DFT results

| compound | symmetry | system | functional | result | measured |
|---|---|---|---|---|---|
| triclinic WMo2 | P-1, triclinic | - | r²SCAN | a-axis lattice constant 2.740 Å; cell length b 5.233 Å; unit-cell parameter c 6.870 Å; ρ 13.22 g cm⁻³; mean nearest-neighbour distance 2.729 Å; min. Mo–1NN distance 2.729 Å | - |
| tetragonal MgTiGa2 | P4/mmm, tetragonal | - | r²SCAN | a-axis lattice constant 4.077 Å; unit-cell parameter c 3.894 Å; ρ 5.429 g cm⁻³; mean nearest-neighbour distance 2.819 Å | - |
| tetragonal Co2FePd5 | I4/mmm, tetragonal | - | PBEsol | a-axis lattice constant 3.776 Å; unit-cell parameter c 14.99 Å; ρ 10.96 g cm⁻³; mean nearest-neighbour distance 2.608 Å | - |
| CuAl2O4 spinel | - | - | r²SCAN | a-axis lattice constant 8.072 Å; mean nearest-neighbour distance 1.914 Å; average distance d_avg from Al to the 6 nearest atoms 1.909 Å | a = 8.079 Å (spinel, quenched from 1173 K, X-ray diffraction) |
| stannite-type Cu2MnSnS4 | - | +1% biaxial strain parallel to (110) | r²SCAN | a-axis lattice constant 5.490 Å; unit-cell parameter c 10.91 Å; ρ 4.332 g cm⁻³; mean nearest-neighbour distance 2.343 Å; min. Cu–1NN distance 2.312 Å; longest Cu bond length in the first coordination shell 2.316 Å | unstrained Cu2MnSnS4 (I-42m): a = 5.548, c = 10.844 Å (single crystal, 293 K, single-crystal X-ray diffraction); unstrained Cu2MnSnS4 (tetragonal, I-42m): density 4.38 g/cm³ |
| MgSi | P21/m | - | r²SCAN | a-axis lattice constant 4.428 Å; cell length b 3.621 Å; unit-cell parameter c 5.120 Å; ρ 2.284 g cm⁻³; mean nearest-neighbour distance 2.536 Å; conventional-cell β 111.9 deg | - |
| rhombohedral MgBe2Zn2S5 | R3m, rhombohedral | - | r²SCAN | a-axis lattice constant 3.695 Å; unit-cell parameter c 45.89 Å; ρ 3.061 g cm⁻³; mean nearest-neighbour distance 2.218 Å | - |
| tetragonal Ag2CdSnS4 | I-42m, tetragonal | - | r²SCAN | a-axis lattice constant 5.738 Å; unit-cell parameter c 11.95 Å; ρ 4.857 g cm⁻³; mean nearest-neighbour distance 2.471 Å | Ag2CdSnS4 (orthorhombic): density 4.9521 g/cm³ (X-ray density) |